formula	space group	case	method	remark	result	lab value
UCo$_{2}$Si$_{2}$	Fmmm	+1% biaxial strain in the (001) plane	PBEsol	-	lattice parameter a 5.473 angstrom; lattice parameter b 5.477 angstrom; c 9.358 angstrom; ρ 9.757 g/cc; average nearest-neighbor distance 2.403 angstrom; shortest center-to-vertex distance in the Si coordination polyhedron 2.258 angstrom	-
La$_{2}$YScO$_{6}$	P-6m2	-	HSE06	-	cell volume per atom 19.5 Å³/atom	-
CuIn3Sb2Se2	P-4m2	-	SG4	-	formation energy -0.15 eV per atom	-
In$_{8}$P$_{3}$Sb$_{5}$	Cm	Cm order with 46% unlike pairs	PET-OMat-S (machine-learned potential)	-	configurational energy relative to the ordered Cm structure containing 54% unlike pairs 13.75 meV atom⁻¹	-
Fe$_{4}$CoSn$_{2}$	R-3m	-	SevenNet-0 (machine-learned potential)	-	cell volume per atom 14.0 Å³/atom	-
Au4In3Sn2Sb	P3m1	-	MS0	-	average DOS within approximately ±0.2 eV of the Fermi level 0.340 states/eV per atom	-
HfTa$_{2}$C	Cmmm	-	SG4	-	cell volume per atom 15.7 Å³/atom	-
CoCuO$_{4}$	I4$_{1}$md	at 16 GPa	HSE03	-	largest single-site spin moment (m$_{max}$) 0.878 Bohr magnetons	-
SrPb$_{2}$SnTe$_{3}$S	Pm	-1% uniaxial strain along [100]	PBEsol	-	cell volume per atom 32.0 Å³/atom	-
InAl$_{3}$N$_{2}$Sb$_{2}$	Cmm2	-	HSEsol	-	computed E$_{gap}$ 0.00 eV	-
delafossite PdCoO$_{2}$	-	+1% uniaxial strain along [0001]	HSE06	-	average DOS within approximately ±0.2 eV of the Fermi level 0.079 states/eV per atom; E(ε) − E(0) 1.806 meV atom⁻¹; applied uniaxial stress (σ > 0 for tension) 5.684 GPa	-
CoPtIr$_{2}$Ge$_{2}$Si$_{6}$	Pm	-2% biaxial strain in the (001) plane	HSE06	-	average DOS within approximately ±0.4 eV of the Fermi level 0.225 states/eV per atom; E(ε) − E(0) 4.587 meV atom⁻¹; avg. in-plane stress (+ = tension) -2.343 GPa	-
GaAsO$_{4}$	P2$_{1}$/c	on the lattice of ScAsO4	rSCAN	-	conduction-band effective mass 0.18 m0	-
LiZrCoPb	P4$_{2}$/mmc	-	HSE06	-	average DOS within approximately ±0.4 eV of the Fermi level 0.339 states/eV per atom; spin polarization around the Fermi energy -15.06 %; largest single-site spin moment (m$_{max}$) 1.703 Bohr magnetons	-
AgC$_{6}$F$_{5}$	Cmcm	+2.25% shear strain between [001] and [100]	G0W0+BSE	-	E$_{X}$ (lowest bright state) 4.099 eV; real part of the complex refractive index at 589 nm with excitonic effects 1.833	-
SnS$_{2}$	Fd-3m	+2.4% shear strain between [001] and [110]	PBEsol	-	computed E$_{gap}$ 0.99 eV	unstrained SnS2 (P-3m1): band gap 2.28 eV (single crystal, XPS and inverse photoemission)
MnIrCoSn	F-43m	-	PBEsol+DMFT	-	long-time d-shell moment in the paramagnet (maximum over sites) 3.722 Bohr magnetons; highest instantaneous on-site magnetic moment of the d electrons 3.852 Bohr magnetons	-
NiTa$_{2}$O$_{6}$	P-42$_{1}$m	-	PBEsol	-	total magnetic moment per atom 0.22 μ_B/atom	-
LaBiCu$_{2}$O$_{4}$	P-3m1	-	PBEsol	-	B$_{0}$ 109 GPa	-
Nb$_{5}$WCo$_{4}$	P4/mmm	-	r2SCAN	-	lowest ω$_{opt}$(Γ) (< 0 if imaginary) 33.14 cm^-1	-
SrLaAlO4	I4mm	-	HSE06	-	computed E$_{gap}$ 4.58 eV	-
MoCr$_{5}$AlGa	Pmm2	+1.2% biaxial strain in the (001) plane	PBEsol	-	average DOS within approximately ±0.2 eV of the Fermi level 0.678 states/eV per atom; E(ε) − E(0) 4.930 meV atom⁻¹; avg. in-plane stress (+ = tension) 5.465 GPa	-
Fe$_{4}$IrGa$_{5}$	P4/mmm	-	PBEsol	-	average DOS within approximately ±0.2 eV of the Fermi level 0.899 states/eV per atom; spin polarization around the Fermi energy -65.63 %; largest single-site spin moment (m$_{max}$) 0.835 Bohr magnetons; MAE per atom (> 0 for easy axis) 0.021 meV atom⁻¹; magnetocrystalline anisotropy constant K (K > 0 for an easy axis) 0.281 MJ/m³; μ$_{orb}$ of the most magnetic element 0.036 Bohr magnetons	-
CrSiS3	R-3	-	mBJ	not the ground state	largest single-site spin moment (m$_{max}$) 2.798 Bohr magnetons	-